Formula  Symmetry  Case  Theory  Remark  Result  experiment
MnZnF4  #30  -  r2SCAN0  not the ground state  calculated widest gap near the Fermi level 5.096 eV; calculated gap between filled and empty levels 5.096 eV; largest spin moment on one atom 4.472 μB  -
Sn2Nb2O7  #12  -  revPBE0  -  calculated widest gap near the Fermi level 3.590 eV; calculated gap between filled and empty levels 3.590 eV  Sn2Nb2O7 (pyrochlore, Fd-3m): band gap 2.4 eV
CdHg3Zn4Te8  #25  substitutional Al impurity at the Hg site (site 2 of 2), 1-in-6 replacement  HSE06  -  calculated widest gap near the Fermi level 1.043 eV; calculated gap between filled and empty levels 0.000 eV  -
In2GaP2As  #8  neutral P-site vacancy (site 1 of 4), 36 atoms per supercell  HSE06  doubtful  calculated widest gap near the Fermi level 0.818 eV; net spin moment of the cell 0.250 μB; largest spin moment on one atom 0.037 μB  -
RbKFe2Se4  C2  Ni substituting for Fe (site 2 of 2), 1 in 8  r2SCAN+rVV10  -  calculated widest gap near the Fermi level 0.606 eV; calculated gap between filled and empty levels 0.606 eV  -
AgBC4N4  #215  substitutional Al impurity at the Ag site, 1-in-4 replacement  N12  -  calculated widest gap near the Fermi level 3.360 eV; calculated gap between filled and empty levels 0.000 eV  -
zircon-type LuVO4  #141  substitutional Pd impurity at the vanadium site, 1-in-6 replacement  HSE06  doubtful  calculated widest gap near the Fermi level 1.988 eV  undoped LuVO4 (I41/amd): band gap 3.87 eV (luminescence excitation spectra)
CdI2-type SiS2  P-3m1  Se substituting for Si, 1 in 9  r2SCAN+D3(BJ)  -  calculated widest gap near the Fermi level 1.726 eV; calculated gap between filled and empty levels 1.726 eV  -
K2LiScCl6  #87  substitutional Ba impurity at the K site, 1-in-10 replacement  HSE06  doubtful: the run may have ended in a false, metastable or unconverged electronic or spin state  calculated widest gap near the Fermi level 5.207 eV; calculated gap between filled and empty levels 0.000 eV; largest spin moment on one atom 0.185 μB  -
MgCd6SeTe6  R3m  neutral Te vacancy (site 5 of 6), 42-atom cell  HSE06  -  calculated widest gap near the Fermi level 1.474 eV; calculated gap between filled and empty levels 1.474 eV  -
Sc3AlN4  #59  -  HSE06  -  calculated widest gap near the Fermi level 1.353 eV; calculated gap between filled and empty levels 1.353 eV  -
SnGe4SiN8  I-4  neutral Ge vacancy, 28-atom cell  r2SCAN+D3(BJ)-ATM  doubtful  calculated widest gap near the Fermi level 0.687 eV  -
BiInO3  #161  substitutional Ga impurity at the In site, 1-in-8 replacement  DSH  -  calculated widest gap near the Fermi level 4.846 eV; calculated gap between filled and empty levels 4.846 eV  -
MgPb7Se8  P-1  Sn substituting for Pb (site 3 of 4), 1 in 14  r2SCAN  -  calculated widest gap near the Fermi level 0.727 eV; calculated gap between filled and empty levels 0.727 eV  -
Ca4PdO6  #167  substitutional N impurity at the O site, 1-in-24 replacement  HISS  -  calculated widest gap near the Fermi level 3.640 eV; calculated gap between filled and empty levels 3.640 eV; net spin moment of the cell 1 μB; largest spin moment on one atom 0.736 μB  -
NiO  #166  substitutional Ge impurity at the O site, 1-in-32 replacement  HSE06  doubtful  calculated widest gap near the Fermi level 1.591 eV; calculated gap between filled and empty levels 1.591 eV  undoped NiO (R-3m): band gap 4.0 eV (powder, O K-edge x-ray emission and absorption)
chalcopyrite CuGaSe2  I-42d  Zn substituting for Cu, 1 in 10  HSE06  -  calculated widest gap near the Fermi level 1.204 eV; calculated gap between filled and empty levels 0.000 eV  undoped CuGaSe2 (chalcopyrite, I-42d): band gap 1.68 eV (300 K)
Mg3Cd3S4Te2  #6  neutral Te-site vacancy (site 1 of 2), 48 atoms per supercell  PBEsol  -  calculated widest gap near the Fermi level 1.160 eV; calculated gap between filled and empty levels 1.160 eV  -
rhombohedral BaTiO3  #160  substitutional Lu impurity at the Ba site, 1-in-9 replacement  HSE06  -  calculated widest gap near the Fermi level 3.551 eV; calculated gap between filled and empty levels 0.000 eV  BaTiO3 (P4mm): band gap 3.3 eV (n-type)
M-YTaO4  #15  substitutional Mo impurity at the Ta site, dopant: Mo, 25%  HSE06  -  calculated widest gap near the Fermi level 2.233 eV; calculated gap between filled and empty levels 2.046 eV; net spin moment of the cell 1 μB; largest spin moment on one atom 0.551 μB  undoped YTaO4 (C2/c): band gap 5.0 eV (transmittance)
tetragonal perovskite PbTiO3  -  -  OFR2  -  calculated widest gap near the Fermi level 1.956 eV; calculated gap between filled and empty levels 1.956 eV  -
GaAl3B2P6  C2  neutral Al-on-P antisite (next to 2 Al and 2 B), 36-atom cell  r2SCAN+SOC  -  calculated widest gap near the Fermi level 0.638 eV; calculated gap between filled and empty levels 0.638 eV  -
CaPbTi2O6  Amm2  neutral O interstitial, 40-atom cell  HSE06  -  calculated widest gap near the Fermi level 3.530 eV; calculated gap between filled and empty levels 3.530 eV  -
LaFeAl2O6  #146  substitutional F impurity at the O site (site 1 of 2), dopant: F, 16.7%  HSE06  not the ground state; doubtful  calculated widest gap near the Fermi level 3.578 eV  -
Ca2Al2O5  #69  substitutional Zn impurity at the Al site (4-fold site), 1-in-8 replacement  optB88-vdW  doubtful: the moment doesn't fit the electron count, so bands are partly filled on this k-mesh  calculated widest gap near the Fermi level 3.729 eV; calculated gap between filled and empty levels 0.000 eV  -
Ba2SiSSe3  #11  substitutional P impurity at the Se site (site 1 of 2), dopant: P, 8.33%  HSE03  -  calculated widest gap near the Fermi level 1.853 eV; calculated gap between filled and empty levels 1.039 eV; net spin moment of the cell 1 μB; largest spin moment on one atom 0.402 μB  -
ZnInF5  #15  substitutional Se impurity at the F site (site 1 of 3), 1-in-20 replacement  PBEsol  doubtful  calculated widest gap near the Fermi level 0.980 eV  -
Ag2AuGaF6  C2/m  neutral O interstitial, 30-atom cell  HSE06  -  calculated widest gap near the Fermi level 1.769 eV; calculated gap between filled and empty levels 1.769 eV; net spin moment of the cell 2 μB; largest spin moment on one atom 0.755 μB  -
Ba3SiO5  #140  substitutional Au impurity at the Si site, 1-in-4 replacement  HSE06  doubtful  calculated widest gap near the Fermi level 2.070 eV  -
CsMnTe2  #2  -  PBE0  -  calculated widest gap near the Fermi level 0.726 eV; calculated gap between filled and empty levels 0.677 eV; largest spin moment on one atom 4.288 μB  -
BaSnF6  Fm-3m  neutral F vacancy, 32-atom cell  HSE12  -  calculated widest gap near the Fermi level 4.064 eV; calculated gap between filled and empty levels 2.370 eV; net spin moment of the cell 1 μB; largest spin moment on one atom 0.418 μB  -
Cd2Zn2SSe3  #38  -  LDA  -  calculated widest gap near the Fermi level 0.565 eV; calculated gap between filled and empty levels 0.565 eV  -